Q: What does r²SCAN give for Ga₃PAs₂ [#156] (+1.5% uniaxial strain along [0001])?
A: The atomic volume is 22.1 Å³ per atom.

Task: estimate the r²SCAN result for magnesium selenate (MgSeO₄) [#82].
Answer: atomic volume 18.5 Å³ per atom

Task: estimate the LAK result for NaRa₂O₆Br [#225] (-1.5% biaxial strain in the (001) plane).
Answer: atomic volume 14.7 Å³ per atom

Q: What does HSE give for the Ta-V-Ga compound TaVGa [#74] (-0.5% biaxial strain in the (100) plane)?
A: The atomic volume is 15.0 Å³ per atom.

Q: What does PET-MAD-S 1.6 (machine-learned potential) give for iron aluminum gallium silicide (Fe₆AlGaSi₄) [#139]?
A: The atomic volume is 10.6 Å³ per atom.

Task: estimate the TM result for MgLaRh4 [F-43m].
Answer: atomic volume 17.4 Å³ per atom

Task: estimate the DFT-LDA result for SnPtS₃Te [#156] (remark: doubtful: it relaxed to a cell whose proportions differ from the given one's by over 8%).
Answer: atomic volume 20.8 Å³ per atom

Task: estimate the BEEF-vdW result for perovskite strontium ferrate(IV).
Answer: atomic volume 11.6 Å³ per atom

Task: estimate the PET-OMat-S (machine-learned potential) result for indium(III) nitride (InN) [#216] (at 7.5 GPa).
Answer: atomic volume 15.2 Å³ per atom
Experiment gives InN (P63mc) at ambient pressure a volume of 15.39 Å³/atom (diffraction).

Task: estimate the HSE result for rhodium nickel antimonide (RhNiSb) [#129].
Answer: atomic volume 15.0 Å³ per atom

Q: What does LDA+U give for PbCdBr₂I₂ [#12]?
A: The atomic volume is 33.3 Å³ per atom.

Task: estimate the r²SCAN+SOC result for Zr4Cd [I4/mmm].
Answer: atomic volume 22.6 Å³ per atom

Q: What does r²SCAN give for cesium sodium mercury selenide (CsNaHgSe₂) [#119]?
A: The atomic volume is 30.9 Å³ per atom.

Q: What does PET-OMAD-S (machine-learned potential) give for gallium aluminum nitride (GaAl₃N₄) [#6]?
A: The atomic volume is 10.7 Å³ per atom.

Q: What does PET-MAD-S 1.6 (machine-learned potential) give for Sn2Si3C4Ge [P3m1] (+0.5% uniaxial strain along [11-20])?
A: The atomic volume is 14.5 Å³ per atom.

Q: What does PET-OMat-S (machine-learned potential) give for Fe5Co [Cmmm]?
A: The atomic volume is 11.5 Å³ per atom.